Calculated properties

Formula & Space group & Case & Functional & Remark & Result & experiment \\
\hline
Br6K2Pb & I4/m & - & PBEsol & - & formation energy from the elements -1.19 eV atom⁻¹ & - \\
CuNi4Rh5 & P4/mmm & - & HSE06 & doubtful: it includes the strain energy of another functional's geometry & formation energy from the elements 0.16 eV atom⁻¹ & - \\
KVN2 & Fd-3m & - & DD-r2SCANH & - & calculated lowest direct band-gap energy E_dir 1.022 eV & - \\
CuRuW & I4mm & under biaxial strain of +2% in the (110) plane, other dimensions fixed & r2SCAN & - & mean nearest-neighbor separation 2.624 Å; shortest bond length from W to its first coordination sphere 2.610 Å; longest W–X distance (X = first-shell neighbor) 3.168 Å & - \\
rhombohedral Bi & R-3m & +0.75% uniaxial strain along [11-20] & r2SCAN & - & cell volume per atom 36.7 A^3/atom & unstrained Bi (R-3m): volume 35.39 Å³/atom (diffraction) \\
p-chloranil (C6Cl4O2) & - & - & HSE06+D3 & - & cell volume per atom 17.7 A^3/atom & volume 17.01 Å³/atom (100 K, diffraction) \\
As2BaIn4 & R-3m & - & r2SCAN & - & crystal density 6.336 g/cm3; mean nearest-neighbor separation 2.935 Å; lattice constant a 5.260 Å; cell length c 24.49 Å; mean first-shell distance at the In site 3.198 Å & - \\
V2Ir & Fd-3m & - & optB88-vdW & - & DOS within ~0.2 eV of E_F 0.498 states/eV per atom & - \\